Simulation summary

When La2FeAlO6 (I4/m) is calculated with MS2, the net magnetization is 0.10 μ_B/atom.
When Sr<sub>7</sub>NiPt<sub>2</sub>O<sub>12</sub> (#155) is calculated with PBE+U, the net magnetization is 0.09 μ_B/atom.
We ran DFT-PBE on VHI (P63/mmc) (at 8 GPa) and found that its net magnetization is 1.00 μ_B/atom.
When inverse Heusler Mn2CoSi (F-43m) is calculated with RPBE (remark: doubtful), the net magnetization is 0.75 μ_B/atom.
We ran DFT-PBE on Cr<sub>2</sub>N (#162) (at the lattice parameters of Ta<sub>2</sub>N) and found that its net magnetization is 0.54 μ_B/atom.
We ran DFT-PBEsol on Ca<sub>2</sub>CrO<sub>4</sub> (#139) (under biaxial strain of +3% in the (001) plane) and found that its net magnetization is 0.28 μ_B/atom.
We ran DFT-r2SCAN on TiCo (#221) (at p = 12 GPa) (remark: doubtful) and found that its net magnetization is 0.45 μ_B/atom.
When MnPTe<sub>3</sub> (#12) is calculated with PBE+D2, the net magnetization is 0.00 μ_B/atom.
We ran PBE+U on BaCo<sub>2</sub>B<sub>2</sub>O<sub>6</sub> (#140) and found that its net magnetization is 0.00 μ_B/atom.
When VSi3 (Pm-3n) (on the lattice of VGe3) is calculated with PW91, the net magnetization is 0.39 μ_B/atom.
When LuScNi<sub>12</sub>P<sub>7</sub> (#174) is calculated with DFT-PBE, the net magnetization is 0.00 μ_B/atom.
We ran revPBE on FePtNi<sub>6</sub> (#123) and found that its net magnetization is 0.88 μ_B/atom.
When V<sub>4</sub>CrN<sub>5</sub> (#87) is calculated with LAK, the net magnetization is 0.36 μ_B/atom.
We ran DFT-PBEsol on Ru<sub>2</sub>FeV (#225) (at the lattice parameters of Ru<sub>2</sub>FeSn) and found that its net magnetization is 1.14 μ_B/atom.
We ran DFT-PBE on FePt (#221) (remark: not the ground state) and found that its net magnetization is 1.73 μ_B/atom. Experiment gives FePt (L1_0, P4/mmm) a saturation moment per atom of 1.7 μB (approximate value, magnetometry).
We ran DFT (LDA) on TiTaO<sub>4</sub> (#65) (under biaxial strain of +1% in the (100) plane) and found that its net magnetization is 0.06 μ_B/atom.
When CaLaCoO<sub>4</sub> (#19) is calculated with DFT-r2SCAN, the net magnetization is 0.29 μ_B/atom.
When AgNi (#123) is calculated with LDA (VWN), the net magnetization is 0.13 μ_B/atom.
We ran LDA+U on BaLaCo<sub>2</sub>O<sub>6</sub> (#123) (↑↓↑↓ spin stacking of (001) planes) (remark: doubtful) and found that its net magnetization is 0.00 μ_B/atom. In experiments on Ba0.5La0.5CoO3 (P4/mmm), the saturation moment per atom is 0.3 μB (5 K, SQUID magnetometry).
We ran DFT-r2SCAN on Zn<sub>4</sub>VGaO<sub>7</sub> (#15) and found that its net magnetization is 0.15 μ_B/atom.
When FeCoB2 (P21/m) (+3.6% shear strain between [100] and [010]) is calculated with DFT-PBEsol, the net magnetization is 0.25 μ_B/atom.
When Ru<sub>4</sub>GeSi (#187) is calculated with DFT-PBEsol, the net magnetization is 0.18 μ_B/atom.
When calcite-type FeCO<sub>3</sub> (↑↓↑↓ spin stacking of (0001) planes) is calculated with DFT-r2SCAN, the net magnetization is 0.00 μ_B/atom.
We ran revPBE on Co2AgCu3 (Pm) and found that its net magnetization is 0.51 μ_B/atom.
When Na<sub>2</sub>FeGe<sub>2</sub>O<sub>6</sub> (#43) is calculated with DFT-r2SCAN, the net magnetization is 0.36 μ_B/atom.
When isoferroplatinum (FePt<sub>3</sub>) is calculated with DFT-r2SCAN (remark: not the ground state; doubtful), the net magnetization is 1.20 μ_B/atom. In experiments on Fe0.25Pt0.75 (alloy, Fm-3m), the saturation moment per atom is 0.94 μB (4.2 K, magnetization).
When KCoO4 (I41/a) is calculated with AM05, the net magnetization is 0.33 μ_B/atom.
We ran DFT-PBE on HfZr2VTe8 (P3m1) and found that its net magnetization is 0.11 μ_B/atom.
When Mn<sub>5</sub>Ge<sub>3</sub> (#193) (at the lattice parameters of Mn<sub>5</sub>Si<sub>3</sub>) is calculated with DFT-PBE, the net magnetization is 1.46 μ_B/atom. As measured, Mn5Ge3 (P63/mcm) has a net moment of 1.62 μB/atom (on a bulk sample).
When Pb2TiRuO6 (P4/mmm) is calculated with DFT-PBEsol (remark: doubtful), the net magnetization is 0.02 μ_B/atom.
We ran PBE+D3(BJ) on CuZnCl<sub>4</sub> (#115) (under biaxial strain of -0.75% in the (001) plane) and found that its net magnetization is 0.15 μ_B/atom.
We ran DFT-PBEsol on WReS4 (P-6m2) and found that its net magnetization is 0.08 μ_B/atom.